Simulation summary

* hexagonal TaNbCN in #174: r2SCAN (remark: doubtful: it includes the strain energy of another functional's geometry) E_f -0.9 eV/atom
* cubic K2SeBr6 in #225, +1% uniaxial strain along [111]: r2SCAN (remark: doubtful) hole effective mass mh* harmonically averaged over directions 1.085 m_0
* hexagonal Ag4InGe in #187: PBE density 8.912 g/cm³, avg. NN distance rNN 2.806 Å, unit-cell edge length a 4.766 Å, unit-cell edge length c 5.863 Å, mean radius of the first coordination shell around the silver site 3.044 Å
* orthorhombic GeSiO4 in #18: B3LYP theoretical smallest direct gap 5.049 eV
* tetragonal ScSnSe2I in #119: r2SCAN theoretical band gap 0.9 eV
* HfZr2N3 in I4/mmm, +1.6% uniaxial strain along [001], other dimensions held: PBEsol electronic density of states near the Fermi level (within about 0.2 eV) 0.315 states/eV per atom, elastic strain energy 5.075 meV/atom, uniaxial stress σ (positive in tension) 8.691 GPa
* rhombohedral Mo6Al7 in #166, -0.8% uniaxial strain along [11-20]: EAM (force field) V/N 16 Å³ per atom
* NbSnS4, 2D sheet: r2SCAN work function 5.8 eV
* monoclinic CrTi2VC4 in #12, +1.6% biaxial strain in the (100) plane: PBEsol V/N 9 Å³ per atom
* trigonal In3Al3N5P in #156, -0.75% biaxial strain in the (0001) plane: PBEsol V/N 14 Å³ per atom
* orthorhombic Na4Au3 in #65, +1% biaxial strain in the (001) plane: PBEsol V/N 20 Å³ per atom
* L12 PtAu3, -1% uniaxial strain along [111]: RPBE theoretical band gap 0.0 eV
* trigonal ZnGeN2 in #156, on the lattice of ZnSnN2: PET-OMat-S (machine-learned potential) K0 60 GPa
* hcp Tc in P63/mmc: PBEsol density 11.64 g/cm³, avg. NN distance rNN 2.685 Å, unit-cell edge length a 2.722 Å, unit-cell edge length c 4.354 Å, average Tc-site bond length (12 nearest neighbors) 2.704 Å [observed: density = 11.49 g/cm³ (given as specific gravity), a = 2.74, c = 4.39 Å (hcp, 293 K)]
* Ba2ScTaO6 in P4/mmm, P4/mmm order with 33% unlike pairs: SCAN (remark: doubtful: it includes the strain energy of another functional's geometry) total energy with respect to the Pmm2-ordered phase 0.509 meV/atom
* trigonal Sn2ZrS3Se3 in #156: PBE+D3(BJ) E_f -0.8 eV/atom
* cubic HgSe2 in #205, on the lattice of HgS2: PBE lowest optical phonon frequency at Γ (imaginary shown as negative) -30.30 cm-1
* monoclinic Cs2Cd2Sb2SeS5 in #8: PBE+D3(BJ) average electron effective mass 0.30 m_0
* fluorite-type CoSi2 in #225, -0.5% biaxial strain in the (111) plane: GFN1-xTB (tight binding) elastic strain energy 0.447 meV/atom, average in-plane normal stress (+ tensile, − compressive) -1.154 GPa
* Ga2NP in R3m, at 9 GPa: PBE unit-cell edge length a 3.463 Å, unit-cell edge length c 17.30 Å, density 5.113 g/cm³, avg. NN distance rNN 2.045 Å, minimum distance from P to its nearest neighbors 2.228 Å, maximum first-shell bond length around phosphorus 2.308 Å
* CuGaBr4, 2D sheet, +1% biaxial strain in its plane: HSE06 theoretical band gap 1.8 eV
* tetragonal Al2AsSb in #123, at 2 GPa: r2SCAN volume change -2.500 %
* AlB2 in P6/mmm: PBEsol (remark: without LO-TO splitting) ω_max(Γ) 988 cm-1 [observed: highest zone-centre phonon = 980 cm⁻¹ (hexagonal AlB2-type, Raman scattering)]
* trigonal Cd2Zn2S3Se in #156, on the lattice of Mg2Zn2S3Se: PBE avg. NN distance rNN 2.409 Å, average Cd-site bond length (4 nearest neighbors) 2.489 Å